Calculated properties

MACE-MPA-0 (machine-learned potential) gives Al3NPAs [Cm] an elastic Debye temperature of 434.2 K.

PW91 predicts that ω-Zr [P6/mmm] has an elastic Debye temperature of 306.2 K. As measured, it has a Debye temperature of 306.1 K (polycrystal, from elastic constants, from ultrasonic speeds at about 7-11 GPa).